Computed values

trigonal CHfNW(11-20) slab (P3m1, #156), film thickness 5.9 Å / PBEsol / work function: 4.1 eV
trigonal HfSTe (P3m1, #156), ultrathin sheet, 4L / PBE+D3(BJ) (remark: doubtful) / work function: 4.8 eV
tetragonal TaTe4(110) slab (P4/mcc, #124), film thickness 9.4 Å / PBE / work function: 4.1 eV
AsCd2PSe6, neutral missing cadmium atom (V_Cd) (site 2 of 2) in a sheet, 30-atom host supercell / PBEsol / work function: 5.9 eV
pyrite-type PdSb2(001) slab, film thickness 6.5 Å / PBEsol / work function: 4.6 eV
trigonal PtSeTe (P3m1, #156), ultrathin sheet, 3L / r2SCAN+D3(BJ)-ATM (remark: doubtful) / work function: 4.2 eV
tetragonal FeSe (P4/nmm, #129), ultrathin sheet, layer number N = 1 / LDA (remark: doubtful) / work function: 4.6 eV; vs experimental value: FeSe (P4/nmm): work function 5.05 eV (on the (001) face, by laser photoemission, on a cleaved crystal)
zincblende FeN(110) slab, film thickness 10.3 Å / PBEsol (remark: doubtful) / work function: 5.2 eV
trigonal FeI2 (P-3m1, #164), ultrathin sheet, layer number N = 1 / rev-vdW-DF2 (remark: not the ground state) / work function: 5.1 eV
AgCuSn, (001) thin film, approximately 13 Å thick, with Au on the outermost Sn sites / PBEsol (remark: doubtful) / work function: 4.6 eV
O2W, (100) thin film, approximately 10 Å thick, with Se on the outermost O sites / r²SCAN / work function: 4.2 eV
cubic B6Y(111) slab (Pm-3m, #221), film thickness 9.3 Å / LDA / work function: 4.6 eV; vs experimental value: B6Y (Pm-3m): work function 2.2 eV (apparent (Richardson) work function, thermionic emission)
Ag2Sr, (110) thin film, approximately 8 Å thick, with Zn on the outermost Ag sites / r²SCAN / work function: 3.2 eV
rhombohedral Al4CoRu(11-20) slab (R-3m, #166), film thickness 6.1 Å / PBE / work function: 4.3 eV
orthorhombic Bi2Ca(001) slab (Cmcm, #63), film thickness 4.5 Å / optB88-vdW / work function: 3.8 eV
orthorhombic PtSi2Zr(100) slab (Pmn21, #31), film thickness 8.2 Å / PBE / work function: 4.1 eV
NaCl-type CSc(001) slab, film thickness 9.3 Å / r²SCAN / work function: 4.2 eV
Sr, (10-10) thin film, approximately 11 Å thick, with Mg on the outermost Sr sites / PBEsol / work function: 2.9 eV
orthorhombic Al2CoNi2Ti(010) slab (Amm2, #38), film thickness 4.1 Å / PBEsol / work function: 4.7 eV
SnTe2, ultrathin sheet / r²SCAN (remark: doubtful) / work function: 5.4 eV
rhombohedral ordered Ga0.5Al0.5(10-10) slab (R-3m, #166), film thickness 10.0 Å / PBEsol / work function: 4.2 eV
tetragonal As2BaCo2(101) slab (I4/mmm, #139), film thickness 11.1 Å / r²SCAN (remark: doubtful) / work function: 3.9 eV
MnPS3, sheet / PBEsol (remark: not the ground state) / work function: 5.0 eV
monoclinic C5Ta4Zr(100) slab (C2/m, #12), film thickness 18.3 Å / PBE / work function: 4.4 eV; vs experimental value: Ta0.8Zr0.2C (alloy): work function 4.01 eV (polycrystal, 1800 K, effective work function for A = 120 A/cm2/K2, vacuum hot-pressed, thermionic emission)
orthorhombic CoFe3NiPd(010) slab (Amm2, #38), film thickness 7.3 Å / rev-vdW-DF2 / work function: 4.8 eV
tetragonal AsSiTa(100) slab (P4/nmm, #129), film thickness 5.2 Å / LDA / work function: 4.9 eV
delta-WN (P-6m2), (11-20) surface, 4.3 Å film / PBE / work function: 4.4 eV; vs experimental value: WN (phase not stated): work function 5 eV
cubic B6Ce(111) slab (Pm-3m, #221), film thickness 7.1 Å / r²SCAN (remark: doubtful) / work function: 4.3 eV; vs experimental value: work function 2.71 eV (single crystal, (111) face, thermionic emission)
tetragonal HgPb4Pt(100) slab (I422, #97), film thickness 11.3 Å / r²SCAN / work function: 3.9 eV
hexagonal InMo3Se3(10-10) slab (P63/m, #176), film thickness 15.2 Å / PBEsol (remark: doubtful) / work function: 3.9 eV
Bi2Sb4Se3Te6, tin atom occupying an antimony lattice site (Sn_Sb) (site 1 of 2) in a sheet, 25% Sn doping / PBE+D3(BJ) / work function: 4.9 eV
NaCl-type LaSb(001) slab, film thickness 19.4 Å / PBE / work function: 4.0 eV